Relaxed structures from a DFT study of interstitial Mo in Sc2O3 (Ia-3)

They can include metastable forms and reference structures, such as a clean host or a free molecule. Learned potentials proposed many of the starting structures, and made any amorphous part.

A periodic cell (MoO48Sc32, charge +4, atomic moments summing to 1.9 μB), relaxed in r2SCAN with forces of up to 0.16 eV/Å left:
81
Lattice="0 0 -9.8336 0 9.8336 0 9.8336 0 0" pbc="T T T"
Sc 7.347 6.982 -9.826
O 6.309 3.63 -8.889
O 1.394 6.196 -8.87
O 8.385 8.491 -8.857
O 3.278 1.275 -8.83
Mo 1.169 1.228 -8.636
O 9.037 1.336 -8.581
O 0.972 3.317 -8.548
O 3.639 3.995 -8.489
O 5.868 6.308 -8.539
O 4.003 8.416 -8.521
O 1.283 9.002 -8.531
O 6.202 0.968 -8.448
O 8.562 5.813 -8.433
Sc 4.921 2.482 -7.692
Sc 9.808 7.325 -7.696
Sc 6.993 4.933 -7.373
Sc 2.143 4.935 -7.349
Sc 7.697 9.809 -7.344
Sc 3.011 9.636 -7.222
Sc 4.973 7.319 -6.998
Sc 9.659 2.694 -6.841
O 1.318 1.027 -6.639
O 3.631 5.827 -6.315
O 6.223 8.893 -6.306
O 3.994 1.329 -6.201
O 5.829 3.515 -6.207
O 8.465 4.105 -6.21
O 0.951 6.316 -6.201
O 8.911 8.465 -6.2
O 8.456 1.336 -5.877
O 1.338 3.646 -5.837
O 6.316 6.205 -5.842
O 3.62 8.468 -5.759
Sc 2.501 2.146 -4.922
Sc 7.326 2.835 -4.869
Sc 4.93 4.927 -4.91
Sc 9.83 4.978 -4.861
Sc 2.472 6.998 -4.905
Sc 7.379 7.714 -4.91
Sc 4.97 9.828 -4.872
Sc 9.788 9.822 -4.883
O 6.32 1.296 -3.97
O 3.521 3.628 -4.01
O 8.437 6.221 -3.951
O 1.404 8.568 -4.036
O 0.972 1.397 -3.655
O 8.895 3.533 -3.619
O 3.993 6.308 -3.629
O 5.886 8.437 -3.619
O 3.636 0.948 -3.531
O 6.206 3.988 -3.522
O 1.302 5.871 -3.52
O 8.568 8.927 -3.511
Sc 0.009 7.347 -2.859
Sc 4.93 2.465 -2.836
Sc 6.982 0.007 -2.482
Sc 7.713 4.931 -2.456
Sc 2.834 4.96 -2.502
Sc 2.145 9.803 -2.526
Sc 9.808 2.496 -2.146
Sc 4.931 7.379 -2.122
O 8.496 0.968 -1.441
O 4.072 3.602 -1.356
O 1.318 3.973 -1.407
O 6.217 5.881 -1.398
O 0.99 8.37 -1.364
O 3.636 8.911 -1.382
O 5.814 1.402 -1.276
O 8.918 6.335 -1.273
O 8.455 3.636 -0.935
O 3.536 6.213 -0.946
O 6.327 8.562 -0.916
O 1.309 1.244 -0.804
Sc 9.529 9.48 -0.331
Sc 2.625 3.003 -0.146
Sc 7.316 2.145 -0.042
Sc 4.966 4.963 -0.011
Sc 9.819 4.95 -0.04
Sc 2.498 7.697 -0.025
Sc 4.944 9.799 -0.015

A periodic cell (MoO48Sc32, charge +2), relaxed in r2SCAN with forces of up to 0.21 eV/Å left:
81
Lattice="0 0 -9.8336 0 9.8336 0 9.8336 0 0" pbc="T T T"
Sc 0.034 4.905 -9.831
O 3.521 1.293 -8.905
O 6.274 3.617 -8.938
O 1.44 6.202 -8.89
O 8.379 8.555 -8.823
O 5.926 6.368 -8.553
O 3.957 8.44 -8.555
O 8.891 1.438 -8.548
O 0.948 3.525 -8.535
O 3.635 3.999 -8.454
O 1.297 8.936 -8.474
O 6.194 0.959 -8.441
O 8.555 5.923 -8.377
Sc 4.88 2.455 -7.738
Sc 0.183 7.394 -7.722
Sc 2.797 0.03 -7.384
Sc 7.724 0.184 -7.354
Sc 7.025 4.729 -7.396
Sc 2.117 4.885 -7.365
Mo 7.377 7.374 -7.373
Sc 0.035 2.46 -7.011
Sc 4.731 7.352 -7.026
O 6.194 8.823 -6.373
O 1.28 0.915 -6.295
O 8.554 3.955 -6.308
O 3.618 5.811 -6.275
O 3.967 1.39 -6.214
O 5.858 3.476 -6.201
O 0.958 6.308 -6.194
O 8.825 8.38 -6.193
O 6.371 6.193 -5.925
O 3.476 8.548 -5.859
O 8.475 1.296 -5.811
O 1.394 3.621 -5.844
Sc 4.881 0.01 -4.919
Sc 2.453 2.101 -4.912
Sc 7.385 2.797 -4.886
Sc 0.006 4.907 -4.907
Sc 4.919 4.883 -4.907
Sc 2.455 7.009 -4.881
Sc 0.01 9.829 -4.88
Sc 7.356 7.722 -4.732
O 6.297 1.28 -4
O 3.537 3.621 -3.984
O 8.44 6.194 -3.956
O 1.392 8.534 -3.966
O 0.931 1.38 -3.621
O 8.905 3.519 -3.622
O 4 6.295 -3.635
O 5.813 8.475 -3.62
O 3.622 0.931 -3.536
O 6.214 3.967 -3.526
O 1.294 5.843 -3.522
O 8.547 8.89 -3.475
Sc 4.914 2.452 -2.815
Sc 0.029 7.364 -2.799
Sc 2.1 0.004 -2.454
Sc 7.01 0.037 -2.455
Sc 2.814 4.912 -2.464
Sc 7.74 4.879 -2.46
Sc 0.003 2.463 -2.1
Sc 4.887 7.385 -2.118
O 8.536 0.948 -1.39
O 1.295 3.984 -1.379
O 6.201 5.859 -1.44
O 3.622 8.905 -1.395
O 5.844 1.395 -1.293
O 3.985 3.537 -1.294
O 8.938 6.274 -1.296
O 0.916 8.452 -1.281
O 6.309 8.554 -0.959
O 1.379 1.293 -0.931
O 8.453 3.635 -0.916
O 3.526 6.213 -0.95
Sc 7.396 7.025 -0.182
Sc 4.908 0.008 -0.01
Sc 9.832 0.034 -0.01
Sc 7.366 2.117 -0.029
Sc 2.462 2.813 -0.004
Sc 4.907 4.918 -0.034
Sc 2.462 7.739 -0.037

A periodic cell (MoO48Sc32, charge +2, atomic moments summing to 1.8 μB), relaxed in r2SCAN with forces of up to 0.19 eV/Å left:
81
Lattice="0 0 -9.8336 0 9.8336 0 9.8336 0 0" pbc="T T T"
O 3.536 1.292 -8.912
O 6.293 3.613 -8.94
O 1.459 6.188 -8.899
O 8.425 8.521 -8.842
O 8.902 1.416 -8.557
O 5.94 6.363 -8.562
O 3.96 8.439 -8.558
O 0.96 3.514 -8.546
O 3.647 3.99 -8.461
O 1.314 8.925 -8.477
O 6.2 0.95 -8.446
O 8.569 5.931 -8.428
Sc 4.901 2.454 -7.74
Sc 0.222 7.374 -7.742
Sc 2.806 0.036 -7.393
Sc 7.725 0.147 -7.369
Sc 7.044 4.753 -7.396
Sc 2.128 4.866 -7.371
Mo 7.385 7.367 -7.382
Sc 0.035 2.446 -7.023
Sc 4.714 7.359 -7.022
O 1.287 0.909 -6.303
O 8.567 3.949 -6.318
O 3.623 5.808 -6.287
O 6.2 8.803 -6.336
O 3.976 1.387 -6.217
O 5.869 3.481 -6.206
O 0.976 6.296 -6.204
O 8.83 8.372 -6.202
O 1.4 3.608 -5.853
O 6.345 6.213 -5.922
O 3.477 8.547 -5.866
O 8.476 1.286 -5.824
Sc 4.896 0.005 -4.923
Sc 2.461 2.095 -4.913
Sc 7.391 2.787 -4.903
Sc 0.013 4.899 -4.921
Sc 4.93 4.881 -4.916
Sc 2.461 7 -4.883
Sc 0.014 9.823 -4.898
Sc 7.352 7.714 -4.699
O 6.304 1.275 -4.003
O 3.544 3.618 -3.992
O 8.443 6.184 -3.962
O 1.401 8.527 -3.977
O 0.936 1.369 -3.632
O 8.914 3.507 -3.633
O 4.005 6.292 -3.638
O 5.819 8.473 -3.606
O 3.631 0.925 -3.54
O 6.222 3.959 -3.533
O 1.304 5.833 -3.532
O 8.554 8.879 -3.483
Sc 4.918 2.449 -2.822
Sc 0.049 7.354 -2.811
Sc 2.109 0 -2.464
Sc 7.019 0.042 -2.456
Sc 2.824 4.899 -2.467
Sc 7.751 4.859 -2.474
Sc 0.018 2.451 -2.109
Sc 4.888 7.379 -2.119
O 8.547 0.94 -1.396
O 1.303 3.975 -1.39
O 6.214 5.853 -1.447
O 3.632 8.9 -1.4
O 5.855 1.392 -1.296
O 4 3.532 -1.298
O 8.95 6.261 -1.325
O 0.931 8.44 -1.292
O 3.536 6.205 -0.954
O 6.327 8.55 -0.969
O 1.392 1.282 -0.939
O 8.464 3.624 -0.927
Sc 7.417 7.019 -0.233
Sc 0.007 0.018 -0.016
Sc 4.922 0.001 -0.009
Sc 7.379 2.111 -0.026
Sc 2.472 2.805 -0.018
Sc 0.04 4.895 -0.007
Sc 4.922 4.911 -0.029
Sc 2.476 7.733 -0.048

A periodic cell (MoO48Sc32), relaxed in r2SCAN with forces of up to 0.26 eV/Å left:
81
Lattice="0 0 -9.8336 0 9.8336 0 9.8336 0 0" pbc="T T T"
Sc -0.001 0.006 -9.827
Sc 0.007 4.923 -9.831
Sc 4.924 9.825 -9.826
O 3.523 1.294 -8.901
O 6.289 3.6 -8.927
O 1.434 6.194 -8.896
O 8.488 8.543 -8.872
O 8.895 1.43 -8.556
O 3.948 8.449 -8.561
O 0.946 3.52 -8.542
O 8.542 5.877 -8.483
O 5.878 6.263 -8.543
O 1.314 8.925 -8.459
O 6.189 0.967 -8.45
O 3.63 3.983 -8.448
Sc 4.895 2.458 -7.734
Sc 0.115 7.362 -7.712
Sc 2.799 0.023 -7.381
Sc 7.712 0.111 -7.385
Sc 7.036 4.799 -7.364
Sc 2.116 4.893 -7.368
Mo 7.373 7.379 -7.377
Sc 0.02 2.458 -7.015
Sc 4.802 7.385 -7.038
O 1.285 0.932 -6.301
O 8.561 3.946 -6.299
O 3.602 5.822 -6.29
O 6.204 8.872 -6.262
O 3.969 1.395 -6.207
O 5.853 3.481 -6.192
O 0.969 6.299 -6.187
O 8.873 8.484 -6.205
O 6.265 6.206 -5.879
O 3.483 8.555 -5.854
O 8.461 1.312 -5.824
O 1.394 3.62 -5.848
Sc 2.458 2.101 -4.908
Sc 7.382 2.799 -4.892
Sc 4.919 4.909 -4.924
Sc 9.824 4.923 -4.924
Sc 2.459 7.014 -4.896
Sc 4.907 9.827 -4.916
Sc 9.827 9.83 -4.907
Sc 7.386 7.712 -4.802
O 6.303 1.285 -3.983
O 3.526 3.622 -3.978
O 1.398 8.54 -3.969
O 8.449 6.187 -3.948
O 0.937 1.391 -3.622
O 8.903 3.52 -3.621
O 3.984 6.3 -3.63
O 5.824 8.46 -3.602
O 3.622 0.938 -3.523
O 6.207 3.968 -3.52
O 1.296 5.847 -3.523
O 8.556 8.895 -3.482
Sc 4.911 2.457 -2.813
Sc 0.022 7.366 -2.8
Sc 2.101 0.006 -2.458
Sc 7.014 0.02 -2.457
Sc 2.813 4.908 -2.458
Sc 7.736 4.894 -2.458
Sc 0.006 2.458 -2.101
Sc 4.894 7.382 -2.116
O 8.542 0.946 -1.395
O 1.293 3.978 -1.39
O 6.194 5.854 -1.433
O 3.62 8.902 -1.394
O 5.847 1.393 -1.294
O 3.978 3.524 -1.293
O 8.925 6.289 -1.313
O 0.932 8.446 -1.286
O 6.3 8.56 -0.967
O 1.391 1.292 -0.937
O 8.447 3.63 -0.933
O 3.52 6.207 -0.947
Sc 7.364 7.036 -0.112
Sc 7.368 2.116 -0.024
Sc 2.457 2.813 -0.006
Sc 4.923 4.917 -0.007
Sc 2.458 7.735 -0.021

A periodic cell (MoO48Sc32, charge +6), relaxed in r2SCAN with forces of up to 0.17 eV/Å left:
81
Lattice="0 0 -9.8336 0 9.8336 0 9.8336 0 0" pbc="T T T"
Sc 7.336 6.965 -9.815
O 6.306 3.643 -8.881
O 1.39 6.206 -8.86
O 3.133 1.309 -8.803
O 8.393 8.47 -8.836
Mo 1.175 1.173 -8.667
O 9.12 1.244 -8.625
O 1.216 9.117 -8.591
O 6.206 0.979 -8.45
O 1.038 3.128 -8.532
O 3.634 3.986 -8.504
O 5.858 6.327 -8.533
O 3.949 8.46 -8.507
O 8.567 5.785 -8.438
Sc 4.951 2.509 -7.669
Sc 9.773 7.272 -7.67
Sc 6.99 4.941 -7.365
Sc 2.169 4.949 -7.333
Sc 7.684 9.787 -7.328
Sc 3.033 9.649 -7.15
Sc 4.969 7.327 -6.993
Sc 9.648 2.692 -6.809
O 1.311 1.038 -6.71
O 3.635 5.832 -6.313
O 6.219 8.893 -6.303
O 3.986 1.337 -6.206
O 5.833 3.527 -6.201
O 8.467 4.107 -6.213
O 0.959 6.305 -6.195
O 8.915 8.462 -6.183
O 8.463 1.331 -5.893
O 1.336 3.632 -5.855
O 6.315 6.214 -5.843
O 3.626 8.468 -5.731
Sc 4.981 0 -4.864
Sc 2.508 2.17 -4.889
Sc 7.329 2.844 -4.869
Sc 4.941 4.941 -4.9
Sc 9.832 4.975 -4.859
Sc 2.475 6.991 -4.897
Sc 7.379 7.702 -4.899
Sc 9.761 9.818 -4.846
O 1.403 8.567 -4.05
O 6.326 1.305 -3.982
O 3.527 3.638 -4.008
O 8.446 6.219 -3.948
O 0.98 1.391 -3.634
O 8.895 3.535 -3.621
O 3.996 6.312 -3.624
O 5.891 8.446 -3.62
O 3.644 0.96 -3.534
O 6.215 3.996 -3.526
O 1.306 5.857 -3.514
O 8.574 8.927 -3.468
Sc 0.024 7.334 -2.873
Sc 4.944 2.474 -2.849
Sc 2.169 9.776 -2.566
Sc 6.966 0.024 -2.505
Sc 7.705 4.941 -2.461
Sc 2.842 4.968 -2.511
Sc 9.787 2.511 -2.155
Sc 4.941 7.379 -2.136
O 8.471 1 -1.447
O 4.109 3.627 -1.372
O 1.331 3.946 -1.378
O 6.22 5.892 -1.394
O 1.003 8.393 -1.369
O 3.654 8.914 -1.38
O 5.789 1.401 -1.272
O 8.928 6.371 -1.265
O 8.46 3.654 -0.926
O 3.536 6.219 -0.946
O 6.371 8.573 -0.912
O 1.249 1.214 -0.722
Sc 9.396 9.395 -0.442
Sc 2.691 3.031 -0.192
Sc 7.275 2.169 -0.065
Sc 9.817 4.989 -0.079
Sc 2.512 7.685 -0.051
Sc 4.978 4.981 -0.007
Sc 4.99 9.76 -0.021

A periodic cell (MoO48Sc32, charge +1, atomic moments summing to 0.9 μB), relaxed in r2SCAN with forces of up to 0.22 eV/Å left:
81
Lattice="0 0 -9.8336 0 9.8336 0 9.8336 0 0" pbc="T T T"
Sc 0.02 4.916 -9.831
O 3.521 1.294 -8.904
O 6.278 3.602 -8.933
O 1.44 6.2 -8.893
O 8.443 8.551 -8.848
O 5.9 6.306 -8.551
O 3.961 8.443 -8.555
O 8.895 1.438 -8.549
O 0.947 3.525 -8.539
O 3.632 3.99 -8.451
O 1.312 8.931 -8.47
O 6.194 0.954 -8.445
O 8.552 5.898 -8.441
Sc 4.886 2.452 -7.737
Sc 0.152 7.389 -7.726
Sc 2.801 0.027 -7.382
Sc 7.726 0.153 -7.359
Sc 7.023 4.761 -7.39
Sc 2.113 4.888 -7.368
Mo 7.375 7.374 -7.374
Sc 0.03 2.463 -7.011
Sc 4.763 7.358 -7.023
O 1.284 0.924 -6.298
O 8.555 3.96 -6.304
O 3.603 5.816 -6.279
O 6.198 8.85 -6.307
O 3.968 1.39 -6.21
O 5.855 3.476 -6.199
O 0.954 6.305 -6.194
O 8.85 8.443 -6.197
O 6.307 6.197 -5.9
O 3.477 8.549 -5.856
O 8.472 1.311 -5.816
O 1.395 3.62 -5.845
Sc 4.896 -0.001 -4.918
Sc 2.456 2.1 -4.906
Sc 7.382 2.8 -4.888
Sc 0.004 4.911 -4.911
Sc 4.919 4.895 -4.917
Sc 2.453 7.01 -4.886
Sc 0 9.83 -4.893
Sc 7.359 7.725 -4.764
O 6.3 1.283 -3.99
O 3.531 3.623 -3.983
O 8.444 6.194 -3.962
O 1.392 8.538 -3.969
O 0.932 1.385 -3.623
O 8.904 3.519 -3.621
O 3.991 6.298 -3.631
O 5.817 8.471 -3.603
O 3.624 0.933 -3.53
O 6.211 3.969 -3.525
O 1.295 5.844 -3.521
O 8.549 8.893 -3.476
Sc 4.909 2.456 -2.816
Sc 0.027 7.366 -2.802
Sc 2.099 0.009 -2.457
Sc 7.011 0.03 -2.452
Sc 2.814 4.906 -2.46
Sc 7.74 4.885 -2.463
Sc 0.008 2.459 -2.1
Sc 4.889 7.382 -2.114
O 8.54 0.947 -1.391
O 1.292 3.982 -1.385
O 6.2 5.856 -1.44
O 3.62 8.904 -1.396
O 5.845 1.395 -1.294
O 3.983 3.53 -1.293
O 8.933 6.278 -1.312
O 0.925 8.45 -1.284
O 6.306 8.554 -0.954
O 1.385 1.291 -0.932
O 8.45 3.631 -0.925
O 3.525 6.209 -0.948
Sc 7.391 7.023 -0.151
Sc 4.912 0.003 -0.005
Sc 9.831 0.019 0.001
Sc 7.368 2.113 -0.027
Sc 2.458 2.814 -0.009
Sc 4.917 4.918 -0.02
Sc 2.464 7.738 -0.031

A periodic cell (MoO48Sc32, charge +3, atomic moments summing to 2.8 μB), relaxed in r2SCAN with forces of up to 0.24 eV/Å left:
81
Lattice="0 0 -9.8336 0 9.8336 0 9.8336 0 0" pbc="T T T"
O 3.354 1.279 -8.858
O 6.313 3.629 -8.893
O 1.397 6.195 -8.876
O 8.386 8.49 -8.868
Mo 1.23 1.23 -8.61
O 8.984 1.324 -8.56
O 0.981 3.353 -8.56
O 3.642 3.995 -8.495
O 5.872 6.309 -8.541
O 3.994 8.418 -8.519
O 1.281 8.983 -8.514
O 6.195 0.962 -8.445
O 8.563 5.818 -8.436
Sc 4.922 2.483 -7.704
Sc 9.816 7.337 -7.707
Sc 2.134 4.92 -7.357
Sc 7.004 4.927 -7.373
Sc 7.706 9.819 -7.351
Sc 2.99 9.677 -7.226
Sc 4.966 7.328 -7.002
Sc 9.678 2.612 -6.851
O 1.28 0.981 -6.487
O 3.629 5.829 -6.32
O 6.218 8.893 -6.305
O 3.996 1.346 -6.198
O 5.831 3.519 -6.209
O 8.479 4.071 -6.23
O 0.947 6.313 -6.209
O 8.909 8.459 -6.207
O 8.42 1.32 -5.846
O 1.345 3.641 -5.844
O 6.317 6.203 -5.847
O 3.61 8.478 -5.767
Sc 2.483 2.134 -4.919
Sc 7.33 2.835 -4.872
Sc 4.926 4.924 -4.915
Sc 9.828 4.964 -4.878
Sc 2.467 7.003 -4.912
Sc 7.381 7.72 -4.913
Sc 4.961 9.828 -4.876
Sc 9.811 9.827 -4.902
O 6.309 1.297 -3.967
O 3.52 3.629 -4.01
O 8.437 6.218 -3.961
O 1.405 8.562 -4.02
O 0.963 1.397 -3.644
O 8.896 3.534 -3.622
O 3.993 6.314 -3.635
O 5.879 8.438 -3.622
O 3.631 0.947 -3.526
O 6.205 3.992 -3.523
O 1.299 5.872 -3.531
O 8.56 8.918 -3.519
Sc 0.005 7.354 -2.855
Sc 4.93 2.466 -2.836
Sc 6.985 0.005 -2.485
Sc 7.723 4.927 -2.458
Sc 2.834 4.965 -2.51
Sc 2.132 9.817 -2.503
Sc 9.819 2.489 -2.133
Sc 4.928 7.381 -2.119
O 8.492 0.971 -1.453
O 4.071 3.608 -1.361
O 1.32 3.994 -1.419
O 6.218 5.878 -1.403
O 3.632 8.907 -1.383
O 5.819 1.403 -1.275
O 8.919 6.322 -1.28
O 0.972 8.386 -1.349
O 1.325 1.279 -0.856
O 8.457 3.632 -0.932
O 3.534 6.217 -0.946
O 6.323 8.559 -0.922
Sc 9.545 9.545 -0.293
Sc 2.611 2.987 -0.162
Sc 7.338 2.132 -0.024
Sc 9.826 4.935 -0.029
Sc 4.965 4.961 -0.012
Sc 7.356 6.983 -0.001
Sc 2.489 7.706 -0.02
Sc 4.937 9.808 -0.014

A periodic cell (MoO48Sc32, charge +5, atomic moments summing to 0.9 μB), relaxed in r2SCAN with forces of up to 0.21 eV/Å left:
81
Lattice="0 0 -9.8336 0 9.8336 0 9.8336 0 0" pbc="T T T"
Sc 7.343 6.97 -9.822
O 6.311 3.636 -8.888
O 1.394 6.194 -8.865
O 3.239 1.297 -8.84
O 8.37 8.469 -8.832
Mo 1.17 1.2 -8.668
O 9.05 1.3 -8.593
O 1.005 3.216 -8.548
O 3.646 4.006 -8.492
O 5.866 6.319 -8.535
O 3.983 8.435 -8.526
O 1.254 9.047 -8.539
O 6.199 0.971 -8.448
O 8.567 5.793 -8.433
Sc 4.937 2.493 -7.682
Sc 9.794 7.296 -7.681
Sc 6.988 4.936 -7.37
Sc 2.153 4.937 -7.337
Sc 7.683 9.799 -7.332
Sc 3.028 9.645 -7.207
Sc 4.966 7.326 -6.999
Sc 9.633 2.695 -6.843
O 1.313 1.053 -6.714
O 3.631 5.829 -6.313
O 6.218 8.89 -6.302
O 3.981 1.339 -6.205
O 5.83 3.52 -6.203
O 8.459 4.109 -6.208
O 0.952 6.306 -6.195
O 8.917 8.467 -6.19
O 8.464 1.332 -5.88
O 1.33 3.632 -5.852
O 6.31 6.209 -5.843
O 3.612 8.469 -5.754
Sc 2.504 2.161 -4.905
Sc 7.327 2.837 -4.869
Sc 4.932 4.932 -4.906
Sc 9.832 4.971 -4.859
Sc 2.472 6.991 -4.903
Sc 7.377 7.708 -4.905
Sc 4.967 9.83 -4.876
Sc 9.769 9.817 -4.854
O 6.322 1.296 -3.98
O 3.521 3.632 -4.008
O 1.404 8.563 -4.039
O 8.442 6.221 -3.948
O 0.978 1.392 -3.641
O 8.894 3.532 -3.619
O 3.993 6.31 -3.625
O 5.885 8.444 -3.621
O 3.641 0.954 -3.533
O 6.213 3.992 -3.526
O 1.3 5.865 -3.512
O 8.566 8.922 -3.496
Sc 0.013 7.342 -2.855
Sc 4.942 2.468 -2.846
Sc 2.158 9.785 -2.556
Sc 6.979 0.014 -2.492
Sc 7.713 4.935 -2.457
Sc 2.836 4.964 -2.505
Sc 9.796 2.506 -2.155
Sc 4.936 7.381 -2.127
O 8.497 0.977 -1.445
O 4.106 3.621 -1.368
O 1.331 3.947 -1.388
O 6.221 5.887 -1.4
O 0.985 8.406 -1.36
O 3.64 8.911 -1.386
O 5.811 1.404 -1.279
O 8.928 6.345 -1.264
O 8.46 3.641 -0.933
O 3.534 6.217 -0.946
O 6.349 8.568 -0.917
O 1.299 1.25 -0.729
Sc 9.449 9.441 -0.346
Sc 2.693 3.028 -0.161
Sc 9.823 4.96 -0.053
Sc 7.302 2.153 -0.048
Sc 4.979 4.979 -0.009
Sc 2.5 7.69 -0.039
Sc 4.966 9.786 -0.025

A periodic cell (MoO48Sc32, charge +6), relaxed in r2SCAN with forces of up to 0.18 eV/Å left:
81
Lattice="0 0 -9.8336 0 9.8336 0 9.8336 0 0" pbc="T T T"
Sc 7.35 2.116 -9.76
Sc 2.384 2.789 -9.766
Sc 0.01 4.928 -9.819
Sc 7.434 7.098 -9.769
Sc 2.409 7.738 -9.831
Sc 9.83 9.831 -9.767
Sc 4.916 0.012 -9.744
Sc 4.882 4.979 -9.443
O 3.523 1.299 -8.888
O 1.454 6.182 -8.932
O 8.43 8.561 -8.851
O 6.276 3.671 -8.845
O 3.964 8.408 -8.553
O 8.892 1.416 -8.494
O 0.949 3.547 -8.477
O 5.918 6.376 -8.521
O 1.311 8.879 -8.453
O 6.205 0.946 -8.405
O 8.595 5.879 -8.416
O 3.598 3.948 -8.338
Sc 4.93 2.408 -7.698
Sc 0.017 7.427 -7.737
Sc 7.106 4.931 -7.399
Sc 2.807 9.808 -7.402
Sc 7.737 0.023 -7.346
Sc 2.076 4.946 -7.34
Sc 0.003 2.448 -7.014
Sc 4.928 7.45 -7.018
O 1.304 0.951 -6.305
O 8.552 3.961 -6.335
O 3.621 5.903 -6.316
O 6.215 8.911 -6.307
O 4.003 1.381 -6.218
O 5.923 3.469 -6.158
O 0.961 6.391 -6.247
O 8.92 8.464 -6.176
O 6.335 6.192 -5.874
O 8.462 1.312 -5.807
O 3.539 8.568 -5.841
O 1.415 3.718 -5.584
Sc 4.951 4.908 -5.207
Sc 9.577 5.2 -5.128
Sc 4.947 0.012 -4.972
Sc 2.482 1.984 -5.029
Sc 0.002 0.004 -4.9
Sc 7.467 2.774 -4.923
Sc 2.406 7.104 -4.944
Sc 7.366 7.789 -4.916
O 6.359 1.35 -3.927
O 8.337 6.274 -3.937
O 1.395 8.602 -3.944
O 3.539 3.763 -3.712
O 3.62 0.908 -3.563
O 1.002 1.592 -3.565
O 9.021 3.67 -3.594
O 1.183 5.923 -3.628
O 4.093 6.29 -3.631
O 5.849 8.512 -3.632
O 8.555 8.948 -3.516
Sc 1.492 4.041 -3.355
O 5.964 4.129 -3.338
Sc 4.936 2.19 -2.784
Sc 9.806 7.441 -2.77
Sc 2.065 0.049 -2.42
Sc 7.076 0.003 -2.429
Sc 7.795 4.945 -2.414
Mo 4.427 4.975 -2.372
Sc 4.916 7.712 -2.096
Sc 9.679 2.328 -1.958
O 5.992 5.752 -1.491
O 1.246 3.889 -1.397
O 3.59 8.966 -1.354
O 8.483 0.885 -1.279
O 8.824 6.314 -1.272
O 0.918 8.458 -1.267
O 5.832 1.362 -1.243
O 4.1 3.569 -1.22
O 3.625 6.106 -1.108
O 1.336 1.288 -0.87
O 8.389 3.629 -0.909
O 6.314 8.53 -0.933

A periodic cell (MoO48Sc32, charge +4, atomic moments summing to 1.8 μB), relaxed in r2SCAN with forces of up to 0.26 eV/Å left:
81
Lattice="0 0 -9.8336 0 9.8336 0 9.8336 0 0" pbc="T T T"
O 8.476 8.563 -8.984
O 3.472 1.29 -8.905
O 1.403 6.224 -8.943
O 6.507 3.642 -8.788
O 8.772 1.541 -8.582
O 1 3.535 -8.615
O 5.876 6.363 -8.581
O 3.963 8.445 -8.56
O 3.649 4.035 -8.502
O 8.573 5.921 -8.474
O 1.278 8.935 -8.498
O 6.19 1.08 -8.256
Sc 0.062 7.39 -7.774
Sc 4.619 2.472 -7.703
Mo 7.372 2.462 -7.407
Sc 2.129 4.976 -7.426
Sc 7.061 5.207 -7.394
Sc 7.699 9.556 -7.428
Sc 2.783 9.787 -7.387
Sc 0.285 2.456 -7.115
Sc 4.86 7.372 -7.041
O 8.552 3.849 -6.553
O 1.262 0.896 -6.314
O 3.639 5.826 -6.319
O 0.955 6.32 -6.252
O 6.183 8.844 -6.34
O 3.909 1.393 -6.202
O 5.972 3.377 -6.23
O 8.88 8.405 -6.232
O 8.239 1.291 -6.018
O 1.437 3.639 -5.912
O 3.518 8.54 -5.874
O 6.282 6.199 -5.834
Sc 2.444 2.105 -4.885
Sc 4.894 4.925 -4.899
Sc 0.064 4.953 -4.942
Sc 2.467 7.024 -4.942
Sc 7.357 7.714 -4.896
Sc 0.006 9.784 -4.92
Sc 4.894 9.815 -4.923
Sc 7.366 2.779 -4.665
O 3.52 3.623 -3.993
O 8.466 6.2 -4.049
O 1.375 8.547 -4.027
O 6.301 1.269 -3.941
O 0.902 1.376 -3.672
O 8.94 3.557 -3.695
O 3.993 6.298 -3.656
O 1.295 5.848 -3.577
O 5.844 8.444 -3.646
O 8.532 8.888 -3.55
O 3.617 0.932 -3.545
O 6.195 3.967 -3.502
Sc 4.864 2.445 -2.811
Sc 0.011 7.378 -2.849
Sc 2.816 4.935 -2.486
Sc 7.741 4.984 -2.503
Sc 2.104 9.83 -2.498
Sc 7.012 9.785 -2.474
Sc 0.054 2.488 -2.167
Sc 4.911 7.386 -2.135
O 8.555 0.97 -1.474
O 1.303 4.002 -1.437
O 6.22 5.878 -1.429
O 3.627 8.917 -1.405
O 5.813 1.378 -1.28
O 4.014 3.557 -1.307
O 8.91 6.324 -1.336
O 0.931 8.464 -1.328
O 1.399 1.308 -0.992
O 8.453 3.664 -1.037
O 3.549 6.217 -0.958
O 6.286 8.565 -0.931
Sc 7.386 2.163 -0.303
Sc 2.469 2.828 -0.097
Sc 0.025 4.952 -0.06
Sc 4.918 4.978 -0.055
Sc 7.396 7.05 -0.085
Sc 0.028 9.833 -0.094
Sc 2.458 7.737 -0.041
Sc 4.856 9.814 -0.036
